DFT results

GeHf3Si2N8 (Pm) by PBE (remark: doubtful) -> hole mass (harmonic mean over directions) 1.525 m_e
K2TiF6 (P-3m1) by PBE -> bulk modulus 28 GPa
α-ZrNI (#59), 2D sheet, 2 layers by LDA -> mean electron mass 0.25 m_e
In$_{3}$GaP$_{4}$ (#215) by PBE -> density 4.470 g/cm³, mean distance to the nearest neighbour 2.478 Å, lattice constant a 5.847 Å, mean distance from In to its 4 nearest neighbours 2.570 Å, mean distance from Ga to its 4 nearest neighbours 2.422 Å
ThGa$_{2}$ (#191), point defect Ta$_{Th}$, 1 in 8 by r2SCAN+SOC (remark: doubtful) -> density of states within about 0.4 eV of the Fermi level 0.354 states/eV per atom
Ta$_{4}$V(010) (#69), 6.9 Å film by PBEsol -> calculated band gap 0.00 eV
Ga$_{4}$AlAs$_{5}$(100) (#44), 4.0 Å film by PBEsol (remark: doubtful: the k-points may have missed a band edge, or a crossing of bands) -> electron affinity 3.71 eV
Ni$_{2}$AuInBi (#156) by SevenNet-0 (machine-learned potential) -> bulk modulus 95 GPa
La$_{4}$ScIn$_{3}$O$_{12}$ (#2) by HSE06 (remark: doubtful: it includes the strain energy of another functional's geometry) -> energy of mixing from LaInO3 and LaScO3 in the Pnma structure 0.336 meV/atom
Pt6InSb (P4/mmm), neutral Sb vacancy, 32-atom cell by PBE -> mean outward shift of the defect site's first shell of neighbours -0.073 Å, largest shift of a host atom 0.095 Å
Cu$_{3}$AgSO (#160) by PBE (remark: doubtful: the cell and its end members may not have kept one structure) -> energy of mixing from Ag4SO and Cu4SO in the P-43m structure -25.45 meV/atom
Ta$_{3}$TiC$_{4}$ (#47), neutral point defect Ti$_{Ta}$ (site 1 of 2), 32-atom cell, from the pure elements by PBE -> defect formation energy -0.74 eV
PdTeSe(11$\bar{2}$0) (#156), 5.9 Å film by SevenNet-l3i5 (machine-learned potential) -> surface energy 0.36 J/m2
PtPBr (#156) by rev-vdW-DF2 -> lattice constant a 3.516 Å, lattice constant c 6.119 Å
In$_{3}$GaN$_{4}$ (#6), point defect Si$_{Ga}$, 1 in 4 by PBEsol -> lattice constant a 5.577 Å, lattice constant b 3.418 Å, lattice constant c 5.969 Å, mean distance from the doped site to its 4 nearest neighbours 1.805 Å, change in volume per atom -0.691 %
ZnO, (110) surface slab, about 9 Å thick, with Fe for the outermost Zn by LDA -> density of states within about 0.2 eV of the Fermi level 0.427 states/eV per atom, spin polarisation near the Fermi level -96.14 %, largest spin moment on one atom 3.659 μB
ZrReSi (#157), point defect Sc$_{Zr}$, 1 in 9 by PBEsol -> density of states within about 0.4 eV of the Fermi level 0.337 states/eV per atom
Bi$_{3}$SbTe$_{6}$ (#8), 2D sheet, 1 layer by PBEsol+D3 -> electron affinity 4.40 eV
ε-FeSi(001), 4.4 Å film by r2SCAN (remark: doubtful: it includes the strain energy of another functional's geometry) -> surface energy 2.67 J/m2
Si$_{3}$GeO$_{8}$ (#1) by r2SCAN+D3(BJ)-ATM -> highest zone-centre vibration of the computed cell 1194 cm⁻¹, energy of mixing from SiO2 and GeO2 in the P1 structure 4.295 meV/atom
HfSn$_{3}$Se$_{3}$S$_{5}$, 2D sheet by PBEsol -> calculated band gap 0.36 eV
LaBi3 (Pm-3m) by r2SCAN -> volume 31.4 Å³/atom
LiBO$_{2}$(110) (#122), 7.4 Å film by HSE06@PBE -> calculated smallest direct gap 7.299 eV; vs experiment: bulk LiBO2 (P21/c): optical gap 7.56 eV (vacuum-UV transmission cutoff)
ZrSn$_{2}$S$_{6}$ (#12) by r2SCAN+D3(BJ) -> mean spacing of the layers 5.934 Å
TaSiAs(100) (#129), 3.5 Å film by PBEsol -> surface energy 1.77 J/m2
Ga2TeS, sheet by PBEsol (remark: doubtful) -> electron affinity 4.54 eV
SrCaGe(001) (#62), 9.2 Å film by HSE06@PBE -> ionization energy 2.72 eV
Sn$_{2}$GeSi (#25) by r2SCAN (remark: doubtful: it includes the strain energy of another functional's geometry) -> energy of formation 0.12 eV/atom
SiGe (P3m1), P substituting for Ge, 1 in 18 by HSE06 -> calculated widest gap near the Fermi level 0.425 eV, net spin moment of the cell 1 μB, largest spin moment on one atom 0.075 μB; vs experiment: Si0.5Ge0.5 (alloy, amorphous): optical gap 1.45 eV (film, hydrogenated a-Si,Ge:H, about 50 at.% Ge, glow discharge, Tauc plot)
GaAlNAs (#160) by PBE+D3 (remark: doubtful: it includes the strain energy of another functional's geometry) -> energy of formation -0.30 eV/atom
WNi(110) (#123), 5.6 Å film by AM05 -> density of states within about 0.2 eV of the Fermi level 1.195 states/eV per atom
rock-salt InN (#225) by r2SCAN -> lattice constant a 4.662 Å, density 8.444 g/cm³, mean distance to the nearest neighbour 2.331 Å, mean distance from In to its 6 nearest neighbours 2.331 Å; vs experiment: InN (wurtzite, P63mc): density 6.78 g/cm³